HfSn2Te6 (C2/m) | r2SCAN+D3(BJ) | volume 32.2 Å^3/atom
tetragonal magnesium acetylide (I4/mmm, No. 139) | WC (remark: without LO-TO splitting) | top zone-centre optical mode 1863 cm-1
orthorhombic Al1 Ce1 Ni1 Sn3 (Cmcm, No. 63) | LDA | average DOS within approximately ±0.4 eV of the Fermi level 1.447 states/eV per atom
SnSeTe, sheet, +3% biaxial strain in its plane | LDA | work function φ 5.60 eV
Mg4GaSn5 (P4/mmm), +3% uniaxial strain along [110] | GGA-PBEsol | computed E$_{gap}$ 0.00 eV
monoclinic Al8 Ni1 Pd7 (Cm, No. 8) | HSE (remark: doubtful: it includes the strain energy of another functional's geometry) | ΔE$_f$ -0.82 eV atom⁻¹
Cu2ZnHfS4 (I-4) | r2SCAN-L | computed direct gap E$_g$,dir 1.730 eV
monoclinic Cl6 In1 Y1 (C2/c, No. 15) | HSE06+D3(BJ) (remark: doubtful: it includes the strain energy of another functional's geometry) | energy difference ΔE with respect to the C2 ordered configuration -5.246 meV per atom
tetragonal C4 Mo1 Nb3 (I4/mmm, No. 139) | r²SCAN | ρ$_{calc}$ 7.961 g/cm³ | ⟨d$_{NN}$⟩ 2.223 Å | unit-cell parameter a 4.451 Å | lattice parameter c 8.901 Å | ⟨d$_{NN}$⟩ (Nb site, 6-fold coordination) 2.225 Å
triclinic C1 Ru1 Zr6 (P-1, No. 2) | GGA-PBEsol | ΔE$_f$ -0.31 eV atom⁻¹
orthorhombic Cl1 I2 Na3 (Imm2, No. 44) | GGA-PBEsol (remark: doubtful) | reciprocal of the direction-averaged inverse hole effective mass 1.718 mₑ
trigonal O6 Sr1 W1 Zr1 (P312, No. 149) | HSE | ρ$_{calc}$ 5.755 g/cm³ | ⟨d$_{NN}$⟩ 2.010 Å | unit-cell parameter a 5.370 Å | lattice parameter c 5.300 Å | ⟨d$_{NN}$⟩ (W site, 6-fold coordination) 1.920 Å
CsCl-type scandium phosphide | GGA-PBEsol (remark: doubtful) | mean magnitude of the group velocity on the Fermi surface 3.084 10⁵ m/s
triclinic C$_{10}$H$_{10}$Cl$_2$HgN$_6$O$_2$ (P-1, No. 2), pressure: 1.5 GPa | r2SCAN+rVV10 | electron effective mass 5.21 mₑ
rhombohedral Pb6 S1 Te6 Zn1 (R3m, No. 160) | PET-OMAD-S (machine-learned potential) | volume 30.6 Å^3/atom
rhombohedral Al4 Ga2 In1 N7 (R3m, No. 160) | HSE | computed E$_{gap}$ 2.49 eV
orthorhombic Co1 Pb1 Pt1 U2 (Pmc2$_1$, No. 26) | LDA (remark: doubtful: it includes the strain energy of another functional's geometry) | ΔE$_f$ -0.11 eV atom⁻¹
wurtzite magnesium selenide, under uniaxial strain of -0.75% in the [11-20] direction | WC | reciprocal of the direction-averaged inverse hole effective mass 0.582 mₑ | strain energy per atom 0.178 meV per atom | uniaxial stress (+ tensile, − compressive) -0.295 GPa
cubic Au4 Ni1 Y1 (F-43m, No. 216) | SevenNet-l3i5 (machine-learned potential) (remark: without LO-TO splitting) | top zone-centre optical mode 208 cm-1
trigonal B4 In2 P3 Sb3 (P3m1, No. 156) | LAK | computed E$_{gap}$ 0.00 eV
Ba2NiAg3Si2 (P3m1) | GGA-PBEsol | second-order elastic constant C$_{33}$ 88.08 GPa | second-order elastic constant C$_{44}$ 14.11 GPa | VRH Poisson's ratio 0.323 | polycrystalline longitudinal elastic wave velocity v$_l$ 3.755 km/s | transverse acoustic velocity v$_T$ in polycrystalline form 1.920 km/s | θ$_D$ from elastic constants 225.1 K
HfMnRhNi (F-43m) | WC | volume 14.5 Å^3/atom
tetragonal Nb2 Ni1 (P4/nmm, No. 129), using the Nb$_2$Pd cell parameters | r²SCAN | ⟨d$_{NN}$⟩ 2.743 Å | ⟨d$_{NN}$⟩ (Ni site, 14-fold coordination) 2.908 Å
trigonal Ag3 In2 (P-3m1, No. 164) | GGA-PBEsol | volume 20.5 Å^3/atom
tetragonal Cs4 O5 W1 (I4, No. 79) | GGA-PBEsol | volume 22.7 Å^3/atom
monoclinic As2 B5 N3 (Cm, No. 8) | MACE-MPA-0 (machine-learned potential) (remark: doubtful: it relaxed to a cell whose proportions differ from the given one's by over 8%; without LO-TO splitting) | top zone-centre optical mode 916 cm-1
tetragonal Co1 Cu1 Pt4 Ru2 (P4/mmm, No. 123) | r2SCAN-L | magnetization M 0.56 μB/atom
orthorhombic Co3 Fe8 Ni3 Pt2 (Amm2, No. 38), +1.6% biaxial strain parallel to (100) | r²SCAN | computed E$_{gap}$ 0.00 eV
KInBiH (P3m1) | LDA (remark: doubtful: the gap is so narrow that the bands may be inverted) | reciprocal of the direction-averaged inverse hole effective mass 0.091 mₑ
alpha-AgSbS2 (C2/c), +1.2% biaxial strain in the (100) plane | GGA-PBEsol | volume 22.4 Å^3/atom; vs experiment: unstrained AgSbS2 (C2/c): volume = 23.17 Å³/atom (diffraction)
orthorhombic Br7 K1 Mn2 (Cmmm, No. 65) | TM (remark: not the ground state) | largest local magnetic moment (spin contribution) 3.765 μ_B
Ag3CuRu2 (Amm2), -0.75% biaxial strain in the (001) plane | GGA-PBEsol | computed E$_{gap}$ 0.00 eV